{"compound": "K3PdCoO4", "space_group": "Cmcm", "method": "r2SCAN", "maximum spin magnetic moment on a single atom [μ_B]": 1.760}
{"compound": "cubic CuCr2O4", "method": "PBEsol", "maximum spin magnetic moment on a single atom [μ_B]": 2.570, "experiment": "CuCr2O4 (Fddd): ordered moment = 2.61 μB (for Cr, 2 K, neutron powder diffraction)"}
{"compound": "CrFeCo4Ge2", "space_group": "R-3m", "system": "+2% biaxial strain in the (0001) plane, other dimensions held", "method": "PBEsol", "maximum spin magnetic moment on a single atom [μ_B]": 2.861, "average of the two in-plane principal stresses (tension taken as positive) [GPa]": 9.525}
{"compound": "NiAs-type CrTe", "system": "spins alternating (0001) planes", "method": "LDA", "maximum spin magnetic moment on a single atom [μ_B]": 2.998, "experiment": "CrTe (NiAs type, P63/mmc): ordered moment = 2.45 μB (for Cr)"}
{"compound": "BaCrSiO5", "space_group": "C2/c", "method": "PBE+U", "maximum spin magnetic moment on a single atom [μ_B]": 2.410}
{"compound": "Pb2TiRuO6", "space_group": "P4/mmm", "method": "rVV10", "remark": "doubtful", "maximum spin magnetic moment on a single atom [μ_B]": 0.526}
{"compound": "RuPtAgAl", "space_group": "P-43m", "method": "PBEsol", "remark": "doubtful", "maximum spin magnetic moment on a single atom [μ_B]": 0.544}
{"compound": "Cu2FeSnS4", "space_group": "Fmm2", "system": "+0.5% uniaxial strain along [100]", "method": "PBEsol", "maximum spin magnetic moment on a single atom [μ_B]": 2.984, "E_strain [meV per atom]": 0.108, "uniaxial normal stress (compression negative) [GPa]": 0.413}
{"compound": "Ba2TiRuO6", "space_group": "P4/mmm", "system": "-1.5% biaxial strain in the (001) plane, other dimensions held", "method": "PBE", "remark": "doubtful", "maximum spin magnetic moment on a single atom [μ_B]": 0.048}
{"compound": "V2S2O11", "space_group": "C2/c", "method": "r2SCAN", "maximum spin magnetic moment on a single atom [μ_B]": 0.000}
{"compound": "CuCl2", "system": "sheet, +3% uniaxial strain in its plane, at right angles to a shortest lattice vector, other dimensions held", "method": "PBEsol+U", "remark": "doubtful: it relaxed to a cell whose proportions differ from the given one's by over 8%", "maximum spin magnetic moment on a single atom [μ_B]": 0.556, "E_strain [meV per atom]": 1.028, "in-plane uniaxial stress (+ tensile, − compressive) [N/m]": 0.333}
{"compound": "HgCr2O5", "space_group": "Cmcm", "method": "PBE+U", "maximum spin magnetic moment on a single atom [μ_B]": 2.070}
{"compound": "NaCl-type HoBi", "system": "+1.5% shear strain between [110] and [001]", "method": "PBEsol", "maximum spin magnetic moment on a single atom [μ_B]": 3.651, "shearing stress (τ) [GPa]": 0.158, "experiment": "unstrained HoBi (tetragonally distorted rock-salt, antiferromagnetic, Fm-3m): ordered moment = 10.3 μB (single crystal, for Ho, single-crystal neutron diffraction refinement)"}
{"compound": "NaRhVO4", "space_group": "Pnma", "method": "PBE+U", "maximum spin magnetic moment on a single atom [μ_B]": 1.320}
{"compound": "NiBi2SnO6", "space_group": "R3", "method": "r2SCAN", "maximum spin magnetic moment on a single atom [μ_B]": 1.672}
{"compound": "BaMnSb2", "space_group": "I4/mmm", "system": "+1.5% uniaxial strain along [110]", "method": "PBEsol", "maximum spin magnetic moment on a single atom [μ_B]": 3.636, "E_strain [meV per atom]": 1.440, "uniaxial normal stress (compression negative) [GPa]": 1.056, "experiment": "BaMnSb2 (I4/mmm): ordered moment = 3.95 μB (for Mn, at 4 K, by neutron diffraction, on a single crystal)"}